Computed values

- Ta2O5 in Cmmm, +1.2% biaxial strain in the (100) plane: r2SCAN+rVV10 volume 13.9 Å³ per atom [experimental value: unstrained Ta2O5 (Pmmm): volume = 12.73 Å³/atom (diffraction)]
- tetragonal CrCo₂GaC in P4/mmm: SevenNet-0 (machine-learned potential) volume 10.8 Å³ per atom
- tetragonal Rh₂PdGa in I4/mmm: DFT (LDA) volume 13.6 Å³ per atom
- SrAlSi in P4/nmm: DFT-PBEsol volume 23.1 Å³ per atom